DFT results

With r2SCAN+rVV10, we obtain for NaYSnTe3 (Imm2) (temperature: 300) a phonon thermal conductivity along the c axis at 300 K from r2SCAN Boltzmann transport calculations of 0.90 W/mK.
Calculations on Ba2CdTe3 (Pnma) (temperature: 300) with r2SCAN+rVV10 yield a phonon thermal conductivity along the c axis at 300 K from r2SCAN Boltzmann transport calculations of 0.78 W/mK.
When ScBO3 (R-3c) is measured, the thermal conductivity is 23 W/(m K) (along c, 300 K, absolute steady-state longitudinal heat flow). With r²SCAN, we obtain for calcite-type scandium borate (temperature: 300) a phonon thermal conductivity along the c axis at 300 K from r2SCAN Boltzmann transport calculations of 17.14 W/mK.
Experiment gives ZnO (P63mc) a thermal conductivity of 54 W/(m K) (single crystal, along c, 300 K). With r²SCAN, we obtain for wurtzite ZnO (P63mc) (temperature: 300, grain: 20) a phonon thermal conductivity along the c axis at 300 K from r2SCAN Boltzmann transport calculations of 52.92 W/mK.
Calculations on SnMgSb2 (I-42d, tetragonal) (temperature: 300) with r²SCAN yield a phonon thermal conductivity along the c axis at 300 K from r2SCAN Boltzmann transport calculations of 10.01 W/mK.
Calculations on NbTaBaSe4 (Pbcm, orthorhombic) (temperature: 300) with r²SCAN yield a phonon thermal conductivity along the c axis at 300 K from r2SCAN Boltzmann transport calculations of 4.31 W/mK.
With r²SCAN, we obtain for Tl2AgGa3Al4S12 (P21) (temperature: 300) a phonon thermal conductivity along the c axis at 300 K from r2SCAN Boltzmann transport calculations of 0.36 W/mK.
With r²SCAN, we obtain for Al2GaAs3 (P3m1, trigonal) (temperature: 300) a phonon thermal conductivity along the c axis at 300 K from r2SCAN Boltzmann transport calculations of 37.17 W/mK.
Calculations on AuRa2As (Fm-3m, cubic) (temperature: 300) with r2SCAN+rVV10 yield a phonon thermal conductivity along the c axis at 300 K from r2SCAN Boltzmann transport calculations of 1.12 W/mK.
With r²SCAN, we obtain for ordered Ge0.9Si0.1 (Imm2, orthorhombic) (temperature: 300) a phonon thermal conductivity along the c axis at 300 K from r2SCAN Boltzmann transport calculations of 41.90 W/mK.
With r²SCAN, we obtain for MgLi2Si (F-43m, cubic) (temperature: 300) a phonon thermal conductivity along the c axis at 300 K from r2SCAN Boltzmann transport calculations of 3.34 W/mK.
As measured, MgO (Fm-3m) has a thermal conductivity of 42 W/(m K) (ceramic, 293 K, commercial material). Calculations on h-MgO (P63/mmc) (temperature: 300) with r²SCAN yield a phonon thermal conductivity along the c axis at 300 K from r2SCAN Boltzmann transport calculations of 128.02 W/mK.
Calculations on ordered Ga0.5Al0.5P (P-4m2, tetragonal) (temperature: 300, grain: 20) with r²SCAN yield a phonon thermal conductivity along the c axis at 300 K from r2SCAN Boltzmann transport calculations of 42.55 W/mK.
With r2SCAN+rVV10, we obtain for TlIn3Te3 (Pnnm) (temperature: 300) a phonon thermal conductivity along the c axis at 300 K from r2SCAN Boltzmann transport calculations of 0.91 W/mK.
With r2SCAN+rVV10, we obtain for GaAg2RbCs2S4 (P21/c, monoclinic) (temperature: 300) a phonon thermal conductivity along the c axis at 300 K from r2SCAN Boltzmann transport calculations of 0.24 W/mK.
With r²SCAN, we obtain for Mg3Ge2Te6 (P-31c, trigonal) (temperature: 300) a phonon thermal conductivity along the c axis at 300 K from r2SCAN Boltzmann transport calculations of 0.86 W/mK.